DFT-PBE gives CdZnLi4Cl8 (F-43m) a Hill shear modulus of 11.39 GPa, a Young's modulus E in the Hill approximation of 30.35 GPa, a Γ-point frequency of the computational cell's topmost phonon branch of 335.7 cm^-1, a Li2ZnCl4–Li2CdCl4 mixing energy (I41/amd endmembers as reference) of 3.491 meV per atom, a Poisson's ratio ν_H in the Hill approximation of 0.332 and a longitudinal wave velocity of the polycrystalline aggregate of 4.085 km s⁻¹.
PET-OMat-S+D3(BJ) (machine-learned potential) predicts that InSbSeTe2 (R3m) has a Hill shear modulus of 9.69 GPa, a Young's modulus E in the Hill approximation of 26.64 GPa, a c11 of 66.21 GPa, a c12 of 36.21 GPa, a c13 of 25.87 GPa and a c33 of 34.78 GPa.
PET-OMAD-S (machine-learned potential) predicts that Hg2AsI (R3m) has a Hill shear modulus of 6.51 GPa, a Young's modulus E in the Hill approximation of 18.12 GPa, a c11 of 57.17 GPa, a c12 of 35.27 GPa, a c13 of 11.08 GPa and a c33 of 36.62 GPa.
SevenNet-l3i5 (machine-learned potential) gives SnGe3S2Te2 (Pm) a Hill shear modulus of 9.09 GPa, a Young's modulus E in the Hill approximation of 23.79 GPa, a Γ-point frequency of the computational cell's topmost phonon branch of 243.9 cm^-1, a Poisson's ratio ν_H in the Hill approximation of 0.309, a longitudinal wave velocity of the polycrystalline aggregate of 2.555 km s⁻¹ and an isotropic aggregate V_S of 1.344 km s⁻¹.
EAM (force field) gives NiCoFe (I4mm) a Hill shear modulus of 56.29 GPa, a Young's modulus E in the Hill approximation of 150.6 GPa, a c11 of 265.1 GPa, a c12 of 59.92 GPa, a c13 of 142.8 GPa and a c33 of 174.3 GPa. As measured, NiCoFe (alloy, Fm-3m) has a Young's modulus of 174 GPa (isotropic average from single-crystal sound velocities). As measured, NiCoFe (fcc, Fm-3m) has a shear modulus of 62.1 GPa.
PET-MAD-S 1.6+D3(BJ) (machine-learned potential) predicts that Ga3AlAs2Bi2 (Cm) has a Hill shear modulus of 32.97 GPa, a Young's modulus E in the Hill approximation of 82.25 GPa, a Poisson's ratio ν_H in the Hill approximation of 0.247, a longitudinal wave velocity of the polycrystalline aggregate of 3.965 km s⁻¹, an isotropic aggregate V_S of 2.297 km s⁻¹ and a θ_D from elastic constants of 253.9 K.
r²SCAN+D3(BJ) gives MoWSe3S (P3m1) a Hill shear modulus of 39.19 GPa, a Young's modulus E in the Hill approximation of 94.88 GPa, a WMoSe4–WMoS4 mixing energy (P-6m2 endmembers as reference) of 14.89 meV per atom and a Poisson's ratio ν_H in the Hill approximation of 0.211.
DFT-PBE gives GaIn3Cd2O8 (R-3m) a Hill shear modulus of 46.84 GPa, a Young's modulus E in the Hill approximation of 125.5 GPa, a Γ-point frequency of the computational cell's topmost phonon branch of 580.9 cm^-1 and a CdIn2O4–CdGa2O4 mixing energy (Fd-3m endmembers as reference) of 13.81 meV per atom.
DFT (LDA) predicts that diamond-cubic Ge (Fd-3m) has a Hill shear modulus of 54.87 GPa, a Young's modulus E in the Hill approximation of 131.4 GPa, a c11 of 127.5 GPa, a c12 of 45.02 GPa, a c44 of 66.40 GPa and a Poisson's ratio ν_H in the Hill approximation of 0.198. In experiments on it, the shear modulus is 55.3 GPa, the Young's modulus is 131.1 GPa (298 K), the C11 is 128.53 GPa (single crystal, 293 K, high purity), the C12 is 48.23 GPa (single crystal, 298 K), the C44 is 68.16 GPa and the Poisson's ratio is 0.279.
MACE-MPA-0 (machine-learned potential) predicts that CoCu (P4/mmm) has a Hill shear modulus of 69.83 GPa, a Young's modulus E in the Hill approximation of 183.3 GPa, a Poisson's ratio ν_H in the Hill approximation of 0.312, a longitudinal wave velocity of the polycrystalline aggregate of 5.368 km s⁻¹, an isotropic aggregate V_S of 2.805 km s⁻¹ and a θ_D from elastic constants of 414.4 K.
MACE-MPA-0 (machine-learned potential) predicts that ScInAl2O6 (R3) has a Hill shear modulus of 91.13 GPa, a Young's modulus E in the Hill approximation of 235.7 GPa, a c11 of 340.4 GPa, a c12 of 150.8 GPa, a c13 of 112.6 GPa and a c33 of 287.3 GPa.
PET-OMAD-S (machine-learned potential) gives Mo2W3N5 (Cm) a Hill shear modulus of 118.3 GPa, a Young's modulus E in the Hill approximation of 318.5 GPa and a Poisson's ratio ν_H in the Hill approximation of 0.346.
PET-OMAD-S+D3(BJ) (machine-learned potential) gives BiAg6SbSe6 (R3) a Hill shear modulus of 9.97 GPa, a Young's modulus E in the Hill approximation of 27.23 GPa and a Γ-point frequency of the computational cell's topmost phonon branch of 218.1 cm^-1.
MACE-MPA-0 (machine-learned potential) predicts that Ta2YLaO8 (C2) has a Hill shear modulus of 61.23 GPa, a Young's modulus E in the Hill approximation of 160.1 GPa, a Γ-point frequency of the computational cell's topmost phonon branch of 773.9 cm^-1, a Poisson's ratio ν_H in the Hill approximation of 0.307, a longitudinal wave velocity of the polycrystalline aggregate of 5.434 km s⁻¹ and an isotropic aggregate V_S of 2.869 km s⁻¹.
PET-OMAD-S+D3(BJ) (machine-learned potential) gives Ga2In2SSe3 (Cm) a Hill shear modulus of 20.26 GPa and a Young's modulus E in the Hill approximation of 51.33 GPa.
SevenNet-0 (machine-learned potential) gives RbCsO6Cl2 (R3m) a Hill shear modulus of 5.05 GPa, a Young's modulus E in the Hill approximation of 13.40 GPa, a c11 of 26.83 GPa, a c12 of 11.49 GPa, a c13 of 10.24 GPa and a c33 of 11.57 GPa.
PET-OMat-S (machine-learned potential) gives Al2Ga3In3As8 (Pm) a Hill shear modulus of 32.14 GPa, a Young's modulus E in the Hill approximation of 80.95 GPa, a Γ-point frequency of the computational cell's topmost phonon branch of 344.2 cm^-1 and a Ga3AlAs4–In3AlAs4 mixing energy (Pm endmembers as reference) of 6.720 meV per atom.
DFT-PBEsol gives L12 AuPd3 a Hill shear modulus of 54.88 GPa, a Young's modulus E in the Hill approximation of 150.7 GPa, an intraband plasma frequency ω_p (isotropic average) of 6.435 eV, an orientationally averaged ρλ figure of merit of 6.480 10⁻¹⁶ Ω m², an enthalpy of mixing ΔH_mix with respect to pure Fm-3m palladium and Fm-3m gold of -56.31 meV per atom and a Poisson's ratio ν_H in the Hill approximation of 0.373.
DFT-r2SCAN gives alpha-quartz GeO2 (P3121) a Hill shear modulus of 27.24 GPa, a Young's modulus E in the Hill approximation of 67.03 GPa, a c11 of 62.35 GPa, a c12 of 23.80 GPa, a c13 of 25.27 GPa and a c33 of 111.4 GPa. Measurements on it find a C11 of 68.1 GPa (single crystal, Brillouin scattering), a C12 of 22 GPa (single crystal, Brillouin scattering), a C13 of 32 GPa (single crystal, Brillouin scattering) and a C33 of 118.8 GPa (single crystal, Brillouin scattering). Measurements on GeO2 (amorphous) find a shear modulus of 18 GPa. Measurements on GeO2 (amorphous, glass) find a Young's modulus of 43.3 GPa.
PET-OMat-S (machine-learned potential) gives Mn4Co3NiAl4Si4 (P-43m) a Hill shear modulus of 99.34 GPa, a Young's modulus E in the Hill approximation of 256.4 GPa, a Γ-point frequency of the computational cell's topmost phonon branch of 406.9 cm^-1 and a MnCoAlSi–MnNiAlSi mixing energy (F-43m endmembers as reference) of -8.919 meV per atom.
PBE+D4 predicts that sphalerite-type CdTe has a Hill shear modulus of 12.53 GPa, a Young's modulus E in the Hill approximation of 34.00 GPa, a c11 of 49.27 GPa, a c12 of 34.78 GPa, a c44 of 18.07 GPa and a Poisson's ratio ν_H in the Hill approximation of 0.357. As measured, it has a shear modulus of 13.9 GPa (polycrystal), a Young's modulus of 36.5 GPa (polycrystal, 298 K, hot-pressed Irtran), a C11 of 53.8 GPa (293 K), a C12 of 36.81 GPa (zincblende, 298 K), a C44 of 20.44 GPa (zincblende, 300 K) and a Poisson's ratio of 0.41 (zincblende).
SevenNet-0+D3(BJ) (machine-learned potential) predicts that CaPbHfTiO6 (Pm) has a Hill shear modulus of 48.04 GPa, a Young's modulus E in the Hill approximation of 126.2 GPa, a Γ-point frequency of the computational cell's topmost phonon branch of 760.1 cm^-1, a Poisson's ratio ν_H in the Hill approximation of 0.313, a longitudinal wave velocity of the polycrystalline aggregate of 4.972 km s⁻¹ and an isotropic aggregate V_S of 2.593 km s⁻¹.
PET-OMat-S (machine-learned potential) gives Li2AgSb (Cmcm) a Hill shear modulus of 16.33 GPa and a Young's modulus E in the Hill approximation of 41.50 GPa.
PET-OMAD-S (machine-learned potential) gives Mg3NP (Pnma) a Hill shear modulus of 67.22 GPa and a Young's modulus E in the Hill approximation of 162.2 GPa.
DFT-PBEsol predicts that HgCd2S2Te (P3m1) has a Hill shear modulus of 14.55 GPa, a Young's modulus E in the Hill approximation of 39.91 GPa, a c11 of 75.95 GPa, a c12 of 41.58 GPa, a c13 of 36.57 GPa and a c33 of 84.45 GPa.
PET-OMat-S (machine-learned potential) gives EuAlGa3 (I4mm) a Hill shear modulus of 14.00 GPa, a Young's modulus E in the Hill approximation of 38.75 GPa, a Γ-point frequency of the computational cell's topmost phonon branch of 329.7 cm^-1 and a EuGa4–EuAl4 mixing energy (I4/mmm endmembers as reference) of -7.856 meV per atom.
PET-MAD-S 1.6+D3(BJ) (machine-learned potential) predicts that Al6As4SbP (C222) has a Hill shear modulus of 39.03 GPa, a Young's modulus E in the Hill approximation of 98.18 GPa, a Γ-point frequency of the computational cell's topmost phonon branch of 416.4 cm^-1, an Al3As2Sb–Al3As2P mixing energy (I-4m2 endmembers as reference) of 7.895 meV per atom, a Poisson's ratio ν_H in the Hill approximation of 0.258 and a Vickers hardness H_V from an empirical formula of 5.893 GPa.
PET-OMAD-S (machine-learned potential) gives In2Al3GaN6 (Cm) a Hill shear modulus of 84.61 GPa, a Young's modulus E in the Hill approximation of 217.7 GPa, a Γ-point frequency of the computational cell's topmost phonon branch of 731.1 cm^-1, an InAl2N3–InGa2N3 mixing energy (Cm endmembers as reference) of -0.101 meV per atom, a Poisson's ratio ν_H in the Hill approximation of 0.286 and a Vickers hardness H_V from an empirical formula of 12.78 GPa.
MACE-MPA-0 (machine-learned potential) gives Li12Cl9I2Br (C2/m) a Hill shear modulus of 14.76 GPa, a Young's modulus E in the Hill approximation of 37.69 GPa, a Γ-point frequency of the computational cell's topmost phonon branch of 398.7 cm^-1 and a Li4Cl3Br–Li4Cl3I mixing energy (R-3m endmembers as reference) of 0.227 meV per atom.
PET-OMat-S (machine-learned potential) gives Co7Zr4Si6 (Im-3m) a Hill shear modulus of 114.8 GPa, a Young's modulus E in the Hill approximation of 282.9 GPa, a c11 of 293.3 GPa, a c12 of 117.0 GPa, a c44 of 137.1 GPa and a Poisson's ratio ν_H in the Hill approximation of 0.232.
rigid-ion Morse (force field) predicts that Ca2Sn2SiGeO10 (C2) has a Hill shear modulus of 45.56 GPa, a Young's modulus E in the Hill approximation of 120.7 GPa, a Γ-point frequency of the computational cell's topmost phonon branch of 933.8 cm^-1, a CaSnSiO5–CaSnGeO5 mixing energy (C2/c endmembers as reference) of 3.582 meV per atom, a Poisson's ratio ν_H in the Hill approximation of 0.325 and a longitudinal wave velocity of the polycrystalline aggregate of 6.131 km s⁻¹.
RPBE+D3 predicts that zincblende AlAs (F-43m) has a Hill shear modulus of 40.31 GPa, a Young's modulus E in the Hill approximation of 101.7 GPa, a c11 of 106.8 GPa, a c12 of 53.35 GPa, a c44 of 53.08 GPa and a Poisson's ratio ν_H in the Hill approximation of 0.262. Measurements on it find a shear modulus of 42.4 GPa, a Young's modulus of 116 GPa, a C11 of 119.9 GPa (zincblende), a C12 of 57 GPa, a C44 of 59.5 GPa (zinc blende, 300 K) and a Poisson's ratio of 0.27.